r2SCAN+rVV10 run on TaRhS₄ (Pmn2₁) finished: volume = 19.3 Å³ per atom
DFT-r2SCAN run on Ge0.25Pt0.75O2 (P42/mnm), random alloy (remark: The cell didn't keep the structure that is given, since the atoms of one kind of site moved 0.22 Å together, so its values are those of a distorted form) finished: volume = 10.4 Å³ per atom
DFT-r2SCAN run on Ca2NiNbO6 (P21/m) finished: volume = 11.3 Å³ per atom
DFT-r2SCAN run on Dy2CuB8O16 (P21/c) finished: volume = 9.8 Å³ per atom; vs lab value: volume = 9.87 Å³/atom (diffraction)
DFT-r2SCAN run on Zr3C2N (P-3m1) finished: volume = 12.8 Å³ per atom
DFT-r2SCAN run on Ca₀.₂₅Tm₀.₇₅Ni₂Ge₂ (I4/mmm), statistically disordered mixed crystal finished: volume = 15.7 Å³ per atom
r2SCAN+rVV10 run on manganese phosphorus trisulfide (P3̄1m) finished: volume = 20.5 Å³ per atom
DFT-r2SCAN run on Hf₀.₆₂₅Nb₀.₃₇₅O₂ (P2₁/c), statistically disordered mixed crystal finished: volume = 11.4 Å³ per atom